Simulation summary

Within PBE+D3(BJ), rhombohedral MgS2 [R-3m] (relaxed from C2/m) is found to have an E_form of -0.94 eV/atom.
orthorhombic WTiO4 [Cmmm] (uniaxially strained by +1.5% along [001]) was studied in GGA-PBE, where its total DOS at the Fermi energy equals 0.660 states/eV per atom, its E(ε) − E(0) equals 1.948 meV/atom and its stress along the uniaxial loading direction (positive for tension) equals 3.770 GPa.
Sb2ScAlO6 [Pmm2] (on the lattice of Sb2TiAlO6) was studied in DFT-LDA (remark: doubtful: it relaxed to a cell whose proportions differ from the given one's by over 8%), where its calculated direct band gap equals 0.965 eV.
Measurements on LaNbO4 (C2/c) find an optical gap of 4.35 eV (from a fit that allows for excitons, at an unstated temperature, by diffuse reflectance, on a powder). tetragonal LaNbO4 [I4_1/a] ((001) biaxial strain, ε = +2%) was studied in GGA-PBE, where its calculated direct band gap equals 4.131 eV.
Within HSE, a sheet of CdCl2 is found to have an E_vac − E_CBM of 3.54 eV.
Within GGA-PBEsol, omega-Ta [P6/mmm] is found to have an average band velocity magnitude at E_F of 4.587 10⁵ m/s.
Within r²SCAN, monoclinic Na2Cr3GaO8 [C2/c] is found to have a magnetization M of 0.50 μ_B/atom.
Ba2LaNbO6 [C2/m] was studied in GGA-PBEsol, where its density ρ equals 6.332 g/cm3, its avg. NN distance r_NN equals 2.167 Å, its lattice parameter a equals 10.43 Å, its unit-cell parameter b equals 6.038 Å, its lattice parameter c equals 6.130 Å and its lattice parameter β (conventional cell) equals 125.0 °.
trigonal Y3GaN4 [P3m1] was studied in GGA-PBEsol, where its density ρ equals 5.093 g/cm3, its avg. NN distance r_NN equals 2.145 Å, its lattice parameter a equals 3.762 Å, its lattice parameter c equals 10.44 Å and its mean Y-site bond distance (CN = 4) equals 2.236 Å.
Within r²SCAN, a 2D form of In2ClBr (under an in-plane biaxial strain of +1%) is found to have a calculated direct band gap of 2.848 eV.
trigonal MoRhIr2 [P3m1] (with the lattice vectors of MoRhCo2) was studied in GGA-PBE, where its density of electronic states g(E) within roughly 0.2 eV on either side of the Fermi level equals 0.737 states/eV per atom and its average band velocity magnitude at E_F equals 5.314 10⁵ m/s.
Within rSCAN, C15 ZrCo2 (ferromagnetic order) is found to have a density of electronic states g(E) within roughly 0.2 eV on either side of the Fermi level of 0.678 states/eV per atom, a spin polarization ratio near the Fermi energy of 22.81 % and a highest spin magnetic moment among all atomic sites of 1.268 μ_B.
As measured, BeH2 (Ibam) has a volume of 8.09 Å³/atom (diffraction). trigonal BeH2 [P3_121] was studied in SevenNet-l3i5 (machine-learned potential), where its V/N equals 7.5 Å^3/atom.
Within r²SCAN, cubic LiCoSc2 [Fm-3m] (with the lattice vectors of LiRhSc2) (remark: doubtful: differences from other cells or methods may come from unequal k-meshes, smearings or other settings; without LO-TO splitting) is found to have an ω_max(Γ) of 400 1/cm.
Within GGA-PBEsol, Mg3Zn2O5 [R-3m] is found to have a m_h* (harmonic average over directions) of 1.162 m₀.
Within PBE+D3, monoclinic GeSi3O8 [C2] (remark: doubtful: it includes the strain energy of another functional's geometry) is found to have an E_form of -2.43 eV/atom.
Within DFT-LDA, HfZr3O8 [C222] (-1.5% biaxial strain in the (100) plane) is found to have a lattice parameter a of 5.721 Å, a unit-cell parameter b of 10.39 Å, a lattice parameter c of 5.529 Å, a density ρ of 5.862 g/cm3, an avg. NN distance r_NN of 2.044 Å and a shortest Zr–neighbor distance in the first coordination shell of 2.050 Å.
Within SCAN, orthorhombic Ru3Pt [Imm2] ((001) biaxial strain, ε = +1.5%) is found to have a density of electronic states g(E) within roughly 0.2 eV on either side of the Fermi level of 1.078 states/eV per atom and an average band velocity magnitude at E_F of 3.966 10⁵ m/s.
monoclinic KAg3Se2 [C2/m] ((010) biaxial strain, ε = +3%) was studied in r²SCAN, where its E(ε) − E(0) equals 6.814 meV/atom and its average in-plane stress (tensile positive) equals 1.475 GPa.
Within GGA-PBE, hexagonal Li2AuAgZn2 [P-6m2] is found to have a lattice parameter a of 4.551 Å, a lattice parameter c of 5.409 Å, a density ρ of 7.694 g/cm3 and an avg. NN distance r_NN of 2.635 Å.
GeSiO4 [P-6m2] was studied in HSE, where its calculated direct band gap equals 6.332 eV.
Within GGA-PBEsol, monoclinic In6ClBr5 [C2/m] (remark: doubtful) is found to have a m_h* (harmonic average over directions) of 0.166 m₀.
trigonal HfZrMo4N6 [P312] ((0001) biaxial strain, ε = +1%) was studied in GGA-PBEsol, where its density of electronic states g(E) within roughly 0.4 eV on either side of the Fermi level equals 0.319 states/eV per atom, its E(ε) − E(0) equals 4.075 meV/atom and its average in-plane stress (tensile positive) equals 6.144 GPa.
Within DFT-LDA, Sn2SeTe [P4mm] is found to have a density of electronic states g(E) within roughly 0.2 eV on either side of the Fermi level of 0.425 states/eV per atom and an average band velocity magnitude at E_F of 6.840 10⁵ m/s.